Calculated properties

According to DFT (PBEsol), GeSi3 (space group Imm2, No. 44) (+1.5% equibiaxial strain in (010), other strain components zero) has a lowest optical phonon at the zone centre (negative if imaginary) of 73.46 cm⁻¹. At the DFT (PBE) level, GaInP2 (space group C2/m, No. 12) shows a density of 5.341 g/cm³, a mean distance to the nearest neighbour of 2.631 Å, a lattice constant a of 6.530 Å, a lattice constant b of 3.791 Å, a lattice constant c of 6.569 Å and a β of the conventional cell of 109.5 °. At the r2SCAN meta-GGA level, B2 LuAu (space group Pm-3m, No. 221) shows a density of states within about 0.2 eV of the Fermi level of 0.462 states/eV per atom, a mean Fermi velocity of 7.733 10⁵ m/s, a shear modulus (Hill average) of 46.05 GPa, a Young's modulus (Hill average) of 120.7 GPa, an elastic constant C11 of 160.8 GPa and an elastic constant C12 of 79.34 GPa. According to HSE06 hybrid DFT, Cd3SnSe3Te (space group P3m1, No. 156) (constrained to the Cd3ZnSe3Te lattice) has a calculated smallest direct gap of 1.288 eV. At the r2SCAN meta-GGA level, Hf2Zr3CN4 (space group R-3m, No. 166) shows a volume of 12.0 Å³ per atom. At the r²SCAN+D3(BJ) level, BeZnS2 (space group P3m1) shows a volume of 16.7 Å³ per atom. According to vdW-DF2, an atomically thin sheet of GaSe (+2.25% equibiaxial in-plane strain) has an energy relative to the unstrained cell of 7.433 meV/atom and a mean in-plane stress, positive in tension of 1.441 N/m. According to DFT (PBE), IrCu2 (space group P-3m1, No. 164) (biaxial ε∥ = -3%, (0001) plane) (remark: doubtful) has a mean Fermi velocity of 5.032 10⁵ m/s. At the DFT (PBEsol) level, CuCo2S4 (space group Fd-3m, No. 227) (P = 1.5 GPa) shows a density of states within about 0.4 eV of the Fermi level of 0.480 states/eV per atom. At the PBE+D3(BJ) level, WMoS4 (space group P-6m2, No. 187) (biaxial ε∥ = +3%, (0001) plane) shows a volume of 18.2 Å³ per atom. According to DFT-LDA, delta′-Ti2N (space group I41/amd) has a density of states within about 0.2 eV of the Fermi level of 0.430 states/eV per atom. At the DFT-LDA level, InGa2B3N6 (space group P3m1, No. 156) (P = 4.5 GPa) shows an electron effective mass of 0.53 electron masses. At the PET-OMat-S (machine-learned potential) level, FeCu3 (space group P4/mmm, No. 123) (remark: doubtful) shows a shear modulus (Hill average) of 40.11 GPa, a Young's modulus (Hill average) of 109.2 GPa, a Poisson's ratio (Hill average) of 0.361, a longitudinal speed of sound in a polycrystal of 4.653 km/s, a transverse speed of sound in a polycrystal of 2.167 km/s and an elastic Debye temperature of 317.5 K. At the vdW-DF-cx level, Cr4SeTe3 (space group P4mm, No. 99) (remark: not the ground state) shows a magnetic moment of 0.17 μB per atom. According to r2SCAN meta-GGA, NaV3NbO9 (space group Pmn21, No. 31) has a largest spin moment on one atom of 1.080 μB. At the DFT (PBEsol) level, LiNaClBr (space group R3m) shows a static dielectric constant of 9.2. At the r2SCAN meta-GGA level, Sn2Si3C4Ge (space group Cm) (+3% biaxial strain in the (001) plane, other dimensions held) shows an energy relative to the unstrained cell of 26.52 meV/atom and a mean in-plane stress, positive in tension of 8.933 GPa. At the DFT (PBE) level, La2Bi (space group I4/mmm) (+2.25% biaxial strain in the (001) plane, other dimensions held) shows a density of states within about 0.2 eV of the Fermi level of 1.378 states/eV per atom. According to MEAM (force field), NiCu (space group Pmmn, No. 59) has a volume of 11.4 Å³ per atom. At the r²SCAN+rVV10 level, TiMoS2Te2 (space group P-6m2, No. 187) (biaxial ε∥ = +1.5%, (0001) plane) shows a magnetic moment of 0.04 μB per atom. According to r2SCAN meta-GGA, K3VF8 (space group Cmcm, No. 63) has a largest spin moment on one atom of 0.010 μB. At the DFT (PBEsol) level, an atomically thin sheet of Cu2MoS4 shows an ionization energy of 5.72 eV. According to PBE+U, Ca2CoF6 (space group Cmce, No. 64) has a largest spin moment on one atom of 2.800 μB. According to Buckingham (force field), rutile TiO2 (space group P42/mnm) (-1.2% uniaxial strain along [001]) has a volume of 10.1 Å³ per atom. Experimentally, unstrained TiO2 (P42/mnm) has a volume of 10.41 Å³/atom (diffraction).